Simulation summary

| Compound | Symmetry | System | measured | Functional | Remark | Highest Γ-point phonon frequency [cm^-1] |
|---|---|---|---|---|---|---|
| InGaAlP3 | P3m1, No. 156 | - | - | DFT-PBEsol | without LO-TO splitting | 430 |
| cubic SrTiO3 | Pm-3m | +0.8% biaxial strain in the (110) plane | unstrained SrTiO3 (cubic perovskite, Pm-3m): highest zone-centre phonon 544 cm⁻¹ (single crystal, 300 K, infrared ellipsometry) | rigid-ion Morse (force field) | without LO-TO splitting | 688 |
| Ti4Ru2CN | P-3m1, No. 164 | - | - | SevenNet-0 (machine-learned potential) | without LO-TO splitting | 634 |
| W2MoSi6 | C222, No. 21 | -3% biaxial strain in the (010) plane, other dimensions held | - | PET-OMAD-S (machine-learned potential) | without LO-TO splitting | 466 |
| AuCu3-type YIn3 | Pm-3m | - | - | PET-OMat-S (machine-learned potential) | without LO-TO splitting | 153 |
| Mg2Zn5O7 | R3m, No. 160 | - | - | rigid-ion Morse (force field) | without LO-TO splitting | 712 |
| MgHgZn3S5 | R3m | - | - | PW91 | without LO-TO splitting | 387 |
| B2 ScAl | Pm-3m, No. 221 | -2.4% biaxial strain in the (001) plane | - | DFT-r2SCAN | doubtful: differences from other cells or methods may come from unequal k-meshes, smearings or other settings; without LO-TO splitting | 299 |